First-principles data

At the GFN1-xTB (tight binding) level, Ag (P6/mmm, #191) shows a volume per atom of 19 Å^3/atom. Experimentally, Ag (Fm-3m) has a volume of 17.05 Å³/atom (293 K, diffraction). According to SevenNet-l3i5 (machine-learned potential), Ti3V2CN4 (R3m, #160) (under 9 GPa) has a volume per atom of 9 Å^3/atom. According to PBEsol+D3(BJ), Zn4SSe2Te (P3m1, #156) has a volume per atom of 22 Å^3/atom. At the PET-OMAD-S (machine-learned potential) level, MgAgZnSn (F-43m, #216) shows a volume per atom of 19 Å^3/atom. According to MACE-MPA-0 (machine-learned potential), La2MnAlO6 (C2/m, #12) has a volume per atom of 12 Å^3/atom. At the PBE+D3(BJ) level, Nb2S2SeTe (P3m1, #156) (ordered P3m1 structure with 8% unlike-atom pairs) shows a volume per atom of 21 Å^3/atom. According to PET-OMat-S (machine-learned potential), KScZr2O6 (P4/mmm, #123) has a volume per atom of 14 Å^3/atom. According to PBE, Li4Au3Cu3Ge2 (Cm, #8) ((010) in-plane biaxial strain of +3.6%) has a volume per atom of 18 Å^3/atom. According to PET-OMat-S (machine-learned potential), HfZr2WF12 (R-3m, #166) (uniaxial strain ε = +0.75% along [1-100]) has a volume per atom of 19 Å^3/atom. According to PBEsol, Be3ZnO3Se (Pm, #6) has a volume per atom of 11 Å^3/atom. At the PET-OMat-S (machine-learned potential) level, Ti2TaVGe2Si6 (C2, #5) (uniaxial strain ε = -3% along [010]) shows a volume per atom of 14 Å^3/atom. At the PBEsol level, Mg3S2Se (R3) shows a volume per atom of 24 Å^3/atom. At the WC level, TaNbN2 (P-6m2, #187) (under 3 GPa) shows a volume per atom of 10 Å^3/atom. According to PBEsol, RbSn2PCl6 (P4/mmm) (+1.2% biaxial strain in the (100) plane) has a volume per atom of 31 Å^3/atom. According to SevenNet-0 (machine-learned potential), WTiSi2 (Pmc21, #26) has a volume per atom of 15 Å^3/atom. According to PET-OMat-S (machine-learned potential), PbHgSSe (P4/mmm) has a volume per atom of 26 Å^3/atom. At the SevenNet-0 (machine-learned potential) level, MgZnO2 (P3m1, #156) ((0001) in-plane biaxial strain of +1.5%) shows a volume per atom of 12 Å^3/atom. According to PBE, NbNiAl2 (I-4m2) has a volume per atom of 15 Å^3/atom. At the PBEsol level, ScNaF4 (R-3m) (+0.8% uniaxial strain along [0001]) shows a volume per atom of 12 Å^3/atom. In experiments on unstrained ScNaF4 (P31), the volume is 12.50 Å³/atom (293 K, diffraction). According to LDA, CoNi3Si2 (P21/m, #11) ((001) in-plane biaxial strain of +1.2%) has a volume per atom of 10 Å^3/atom. According to PBEsol, Ba3Ru2O7 (I4/mmm, #139) has a volume per atom of 14 Å^3/atom. According to MS2, LuYAl2O6 (R32) (at 6 GPa) has a volume per atom of 10 Å^3/atom. At the PET-MAD-S 1.6 (machine-learned potential) level, zinc-blende AlAs (F-43m) shows a volume per atom of 23 Å^3/atom. When it is measured, the volume is 22.67 Å³/atom (diffraction). According to MACE-MPA-0 (machine-learned potential), Pb2TiSnO6 (Fm-3m, #225) (uniaxial strain ε = -1% along [110]) has a volume per atom of 13 Å^3/atom.